Be2PN3 (Cmc21); derived from the RPA on formation and cohesion (on PBEsol's orbitals); ΔE_f per N atom (RPA): -2.09 eV
SnCaLi₂ (P6₃mc); HSE06 hybrid DFT; total magnetic moment per atom: 0.00 μ_B/atom
Ni₅Pr (P6/mmm); r2SCAN meta-GGA; average volume per atom: 13.9 Å3/atom; vs measured: volume = 14.12 Å³/atom (diffraction)
TcZr₂Li (Fm3̄m); linear response in PBEsol; electron-phonon coupling strength: 0.63
zinc-blende manganese(II) oxide; r2SCAN+U; maximum local magnetic moment: 3.99 μ_B; volume magnetization μ_0M: 0.00 T; lowest energy among non-FM spin configurations, referenced to FM: -177.5 meV per magnetic atom; vs measured: MnO (Fm-3m): ordered moment = 5 μB (for Mn, neutron diffraction)
CuCs₃O₃ (Imm2); r2SCAN meta-GGA; average volume per atom: 26.7 Å3/atom
NiTlCl₃ (Pm3̄m), anion: Cl; r2SCAN+rVV10; hydrolysis energy (forming HCl): 0.31 eV per H₂O
KCaO₈ (I4̄c2), compare: mixture; LDA against the same mixture; E(compound) − E(competing-phase mixture) in DFT-LDA: 144 meV per atom
ScAgSe₂ (P2₁/m); r2SCAN meta-GGA; formation energy: -1.23 eV per atom
Al₂MgSiN₄ (Pc); r2SCAN meta-GGA; average volume per atom: 10.5 Å3/atom
BaCd2Sb2 (I4/mmm); HSEsol; average volume per atom: 29.9 Å3/atom
OsCrPb₂O₆ (Fm3̄m); r2SCAN meta-GGA; average volume per atom: 12.2 Å3/atom
ZrCr₃S₆ (C2/m); r2SCAN meta-GGA; mass per unit volume: 3.88 g/cm^3; decomposition energy (negative if stable): 76 meV per atom; E_coh: 4.56 eV per atom
BaFe2Ge2 (I4/mmm); r2SCAN meta-GGA; total magnetic moment per atom: 0.00 μ_B/atom
BiAgLi₂I₆ (C2); r2SCAN+rVV10; theoretical bandgap: 2.27 eV
dicalcium magnesium disilicate (P1̄); r2SCAN meta-GGA; theoretical minimum direct energy gap: 5.77 eV
Ba2NdNbO6 (C2/m); r2SCAN meta-GGA (remark: 4f levels left out); theoretical bandgap: 3.55 eV; vs measured: Ba2NdNbO6 (C2/m): band gap = 3.9 eV (nanostructure, UV-visible absorption)
TiF4 (I4/mmm), no spin; r2SCAN+U; mass per unit volume: 3.36 g/cm^3; vs measured: TiF4 (Pnma): density = 2.798 g/cm³ (293.7 K)
Ni(OH)₃·H₂O (Pc); r2SCAN meta-GGA; average volume per atom: 6.5 Å3/atom
Fe₄Ac₃LaO₁₂ (Pmc2₁); r2SCAN linear response, mean field; molecular-field Néel point from a linear-response calculation: 948 K
PoTe (P3₂21); r2SCAN+rVV10; formation energy: -0.02 eV per atom
BaPb2(PF6)F5 (Cmmm); HSE06 hybrid DFT; theoretical minimum direct energy gap: 6.48 eV
RbIrSe2 (R-3m); DFT (PBE); total magnetic moment per atom: 0.00 μ_B/atom
V₂KF₆ (P4/mmm), element: V; PBEsol+U+V (U and V by linear response); band gap calculated with PBEsol+U+V: 2.30 eV
OsMnCa₂O₆ (P2₁/c); DFT (PBE); total magnetic moment per atom: 0.10 μ_B/atom
MgBi₂Te₄ (R3̄m); HSE06 hybrid DFT; theoretical bandgap: 1.22 eV
CsCl-type CuGd; r2SCAN meta-GGA; average volume per atom: 21.2 Å3/atom; vs measured: volume = 21.47 Å³/atom (diffraction)
HfCuRbS₃ (Cmcm); r2SCAN+rVV10; total magnetic moment per atom: 0.00 μ_B/atom
GaSrCsF₆ (F4̄3m); DFT (PBE); total magnetic moment per atom: 0.00 μ_B/atom
Sn₄Pd₃Co (Pm), non-spin-polarized; r2SCAN meta-GGA; compression modulus: 115 GPa
ReRb₂Br₆ (Fm3̄m); r2SCAN+rVV10; average volume per atom: 31.3 Å3/atom
NpK₂O₄ (I4/mmm); r2SCAN meta-GGA; average volume per atom: 17.4 Å3/atom